Computed values

Within vdW-DF3-opt2, ordered Sn0.5Ge0.5O2 [Cmmm] is found to have a calculated smallest direct gap of 0.676 eV.

Within HSE06, rock-salt gallium nitride (uniaxial strain ε = -1% along [001]) is found to have a calculated smallest direct gap of 4.105 eV. As measured, unstrained GaN (wurtzite, P63mc) has a band gap of 3.5 eV (300 K).

Within HSE06, MgCdTe2 [R3m] (-2% uniaxial strain along [0001]) is found to have a calculated smallest direct gap of 2.140 eV, a strain energy Es of 2.134 meV per atom and a uniaxial stress (tension positive) of -0.974 GPa.

MnHfO3 [R-3] was studied in HSE06, where its calculated smallest direct gap equals 5.010 eV and its maximum atom-resolved spin moment equals 4.421 μ_B.

boron monoselenide (BSe) [R3m] (fixed BS cell) was studied in HSE06, where its calculated smallest direct gap equals 4.659 eV.

Within HSE06, Ag2GeTe2S [Cmc21] is found to have a calculated smallest direct gap of 0.952 eV.

SnTiS2Se2 [P-3m1] (fixed TiPtS2Se2 cell) was studied in HSE06+D3(BJ) (remark: doubtful: the gap is so narrow that the bands may be crossed or inverted), where its calculated smallest direct gap equals 0.496 eV.

Within HISS, ordered GaP0.25As0.75 [P3m1] is found to have a calculated smallest direct gap of 1.803 eV. Experimentally, GaP0.25As0.75 (alloy, F-43m) has a band gap of 1.72 eV (film, photoluminescence).